With r2SCAN meta-GGA, we obtain for Mo incorporated on the W sublattice in F5SrW in C2/c (1-in-4 replacement) a lattice constant a of 9.652 Å, a lattice constant b of 6.996 Å, a lattice constant c of 7.986 Å, a mean distance from the doped site to its 6 nearest neighbours of 2.060 Å and a change in volume per atom of 3.554 %. Calculations on LiO4Rb2V in Cmc2_1 with r2SCAN meta-GGA yield a lattice constant a of 5.858 Å, a lattice constant b of 11.71 Å and a lattice constant c of 7.868 Å. Experimentally, LiO4Rb2V (Cmc21) has a = 5.879, b = 11.701, c = 7.933 Å (on the paper's own axes). Calculations on AsGa3Pt4Sr2 in C222 with r2SCAN meta-GGA (remark: doubtful: the cells may differ in a second way, such as a distortion that only some of them made, so their differences needn't come from the stated change) yield a lattice constant a of 6.021 Å and a lattice constant b of 6.598 Å. With r2SCAN meta-GGA, we obtain for TiNiAs in Pnma a lattice constant a of 6.219 Å, a lattice constant b of 3.702 Å, a lattice constant c of 7.105 Å, a density of 7.368 g/cm³, a mean distance to the nearest neighbour of 2.425 Å and a shortest distance between two atoms of 2.333 Å. Calculations on BiCuSn in F-43m with r2SCAN meta-GGA yield a lattice constant a of 6.628 Å. With r2SCAN meta-GGA, we obtain for As incorporated on the In sublattice in L12 InPt3 in Pm-3m (1-in-8 replacement) a lattice constant a of 4.007 Å, a mean distance from the doped site to its 12 nearest neighbours of 2.817 Å and a change in volume per atom of -0.562 %. Calculations on Sr2AuZn4Sn3 in C222 with r2SCAN meta-GGA yield a lattice constant a of 6.332 Å, a lattice constant b of 6.343 Å and a lattice constant c of 11.47 Å. Calculations on CsP2S7V in C2 with HSE06 hybrid DFT yield a lattice constant a of 8.629 Å, a lattice constant b of 9.736 Å and a lattice constant c of 7.153 Å. In the lab, it shows a = 8.601, b = 9.518, c = 6.729 Å (single crystal, 293 K, single-crystal X-ray diffraction, on the paper's own axes). With DFT (PBEsol), we obtain for AuFePt2 in P4/mmm a lattice constant a of 2.761 Å, a lattice constant c of 7.712 Å, a density of 18.16 g/cm³, a mean distance to the nearest neighbour of 2.648 Å and a shortest distance between two atoms of 2.610 Å. Calculations on CaCu3O4 in Cmmm with DFT (PBEsol) yield a lattice constant a of 5.393 Å, a lattice constant b of 10.77 Å and a lattice constant c of 3.272 Å. With r2SCAN meta-GGA, we obtain for Sb incorporated on the Mg sublattice in CaCl6Li2Mg in R3 (1-in-4 replacement) a lattice constant a of 6.574 Å, a lattice constant c of 17.74 Å, a mean distance from the doped site to its 6 nearest neighbours of 2.933 Å and a change in volume per atom of 2.285 %. With r²SCAN+D3(BJ), we obtain for GaS in Amm2 a lattice constant a of 15.43 Å, a lattice constant b of 3.578 Å, a lattice constant c of 6.195 Å, a density of 3.953 g/cm³, a mean distance to the nearest neighbour of 2.325 Å and a mean distance from S to its 3 nearest neighbours of 2.326 Å. In experiments on GaS (P63/mmc), the density is 3.86 g/cm³ (298 K).